DFT results

Calculations on hexagonal Cd<sub>2</sub>MgSe<sub>3</sub> [#186] with PET-MAD-S 1.6 (machine-learned potential) yield an average lattice thermal conductivity at room temperature of 5.791 W m-1 K-1, a phonon thermal conductivity perpendicular to the c-axis at room temperature of 6.214 W m-1 K-1, a κ<sub>L</sub> along the c axis at room temperature of 4.946 W m-1 K-1 and an isotropic average of the lattice thermal conductivity tensor at room temperature in the absence of isotopic disorder of 5.977 W m-1 K-1.

Calculations on cubic KLi<sub>3</sub>S<sub>4</sub>Ti [#215] with DFT-r2SCAN yield an average lattice thermal conductivity at room temperature of 2.172 W m-1 K-1 and an isotropic average of the lattice thermal conductivity tensor at room temperature in the absence of isotopic disorder of 2.168 W m-1 K-1.

Calculations on tetragonal Al<sub>2</sub>As<sub>3</sub>Ga [#119] with PET-OMAD-S (machine-learned potential) yield an average lattice thermal conductivity at room temperature of 32.74 W m-1 K-1, a phonon thermal conductivity perpendicular to the c-axis at room temperature of 35.55 W m-1 K-1 and an isotropic average of the lattice thermal conductivity tensor at room temperature in the absence of isotopic disorder of 33.04 W m-1 K-1.

Calculations on beta-strontium cyanamide (pressure: 2 GPa) with PET-OMat-S (machine-learned potential) yield an average lattice thermal conductivity at room temperature of 8.253 W m-1 K-1, a phonon thermal conductivity perpendicular to the c-axis at room temperature of 8.394 W m-1 K-1, a κ<sub>L</sub> along the c axis at room temperature of 7.969 W m-1 K-1 and an isotropic average of the lattice thermal conductivity tensor at room temperature in the absence of isotopic disorder of 8.283 W m-1 K-1.

Calculations on rhombohedral magnesium cyanamide (MgCN<sub>2</sub>) [#166] with DFT-r2SCAN yield an average lattice thermal conductivity at room temperature of 27.86 W m-1 K-1, a phonon thermal conductivity perpendicular to the c-axis at room temperature of 26.34 W m-1 K-1, a κ<sub>L</sub> along the c axis at room temperature of 30.91 W m-1 K-1 and an isotropic average of the lattice thermal conductivity tensor at room temperature in the absence of isotopic disorder of 28.96 W m-1 K-1.

With PET-OMat-S+D3(BJ) (machine-learned potential), we obtain for 3R-tungsten disulfide [#160] (biaxial ε<sub>∥</sub> = +1.5%, (0001) plane) an average lattice thermal conductivity at room temperature of 113.5 W m-1 K-1, a phonon thermal conductivity perpendicular to the c-axis at room temperature of 168.8 W m-1 K-1, a κ<sub>L</sub> along the c axis at room temperature of 2.771 W m-1 K-1 and an isotropic average of the lattice thermal conductivity tensor at room temperature in the absence of isotopic disorder of 156.2 W m-1 K-1. Experimentally, unstrained WS2 (P63/mmc) has a thermal conductivity of 53 W/(m K) (bilayer), a thermal conductivity of 124 W/(m K) (in the basal plane, 295 K) and a thermal conductivity of 2.9 W/(m K) (along c, 295 K, frequency-domain thermoreflectance).

Calculations on cooperite (platinum(II) sulfide) with PET-OMat-S (machine-learned potential) yield an average lattice thermal conductivity at room temperature of 57.19 W m-1 K-1, a phonon thermal conductivity perpendicular to the c-axis at room temperature of 57.34 W m-1 K-1, a κ<sub>L</sub> along the c axis at room temperature of 56.88 W m-1 K-1 and an isotropic average of the lattice thermal conductivity tensor at room temperature in the absence of isotopic disorder of 59.69 W m-1 K-1.

Calculations on zinc-blende indium phosphide [#216] with DFT-r2SCAN yield an average lattice thermal conductivity at room temperature of 77.78 W m-1 K-1 and an isotropic average of the lattice thermal conductivity tensor at room temperature in the absence of isotopic disorder of 78.64 W m-1 K-1. Measurements on it find a thermal conductivity of 68 W/(m K) (cubic, 300 K).

With DFT-r2SCAN, we obtain for Li2BaSe2 [P-3m1] an average lattice thermal conductivity at room temperature of 4.088 W m-1 K-1, a phonon thermal conductivity perpendicular to the c-axis at room temperature of 3.830 W m-1 K-1 and an isotropic average of the lattice thermal conductivity tensor at room temperature in the absence of isotopic disorder of 4.185 W m-1 K-1.

Calculations on tetragonal ordered Ga<sub>0.8</sub>Al<sub>0.2</sub>N [#119] (pressure: 2 GPa) with DFT-r2SCAN yield an average lattice thermal conductivity at room temperature of 124.3 W m-1 K-1, a phonon thermal conductivity perpendicular to the c-axis at room temperature of 143.8 W m-1 K-1 and an isotropic average of the lattice thermal conductivity tensor at room temperature in the absence of isotopic disorder of 141.3 W m-1 K-1.

Calculations on Ag2CaO4 [I41/a] with PET-OMat-S+D3(BJ) (machine-learned potential) yield an average lattice thermal conductivity at room temperature of 11.10 W m-1 K-1, a phonon thermal conductivity perpendicular to the c-axis at room temperature of 11.31 W m-1 K-1, a κ<sub>L</sub> along the c axis at room temperature of 10.66 W m-1 K-1 and an isotropic average of the lattice thermal conductivity tensor at room temperature in the absence of isotopic disorder of 11.19 W m-1 K-1.

With DFT-r2SCAN, we obtain for orthorhombic ordered Hf<sub>0.5</sub>Ti<sub>0.5</sub>SiO<sub>4</sub> [#21] ([010] axis strained uniaxially by -2.25%) (remark: doubtful: two programs disagree under PBEsol) an average lattice thermal conductivity at room temperature of 4.702 W m-1 K-1 and an isotropic average of the lattice thermal conductivity tensor at room temperature in the absence of isotopic disorder of 4.708 W m-1 K-1.

Calculations on cubic Al<sub>6</sub>BGaN<sub>8</sub> [#216] (pressure: 6 GPa) with PET-MAD-S 1.6 (machine-learned potential) yield an average lattice thermal conductivity at room temperature of 58.64 W m-1 K-1 and an isotropic average of the lattice thermal conductivity tensor at room temperature in the absence of isotopic disorder of 60.66 W m-1 K-1.

With PET-OMat-S+D3(BJ) (machine-learned potential), we obtain for tetragonal InN<sub>3</sub>Sc<sub>2</sub> [#139] an average lattice thermal conductivity at room temperature of 16.28 W m-1 K-1, a phonon thermal conductivity perpendicular to the c-axis at room temperature of 18.69 W m-1 K-1 and an isotropic average of the lattice thermal conductivity tensor at room temperature in the absence of isotopic disorder of 16.30 W m-1 K-1.

With DFT-PBEsol, we obtain for PtSe2 [Fd-3m] (remark: doubtful) an average lattice thermal conductivity at room temperature of 27.80 W m-1 K-1 and an isotropic average of the lattice thermal conductivity tensor at room temperature in the absence of isotopic disorder of 28.59 W m-1 K-1. In experiments on PtSe2 (P-3m1), the thermal conductivity is 40.42 W/(m K) (in the basal plane, 59 nm thick flake, from Eg mode, optothermal Raman).

Calculations on trigonal Al<sub>5</sub>BN<sub>6</sub> [#157] ([0001] axis strained uniaxially by +1%) with PET-OMat-S+D3(BJ) (machine-learned potential) yield an average lattice thermal conductivity at room temperature of 116.5 W m-1 K-1, a phonon thermal conductivity perpendicular to the c-axis at room temperature of 112.8 W m-1 K-1, a κ<sub>L</sub> along the c axis at room temperature of 123.7 W m-1 K-1 and an isotropic average of the lattice thermal conductivity tensor at room temperature in the absence of isotopic disorder of 117.1 W m-1 K-1.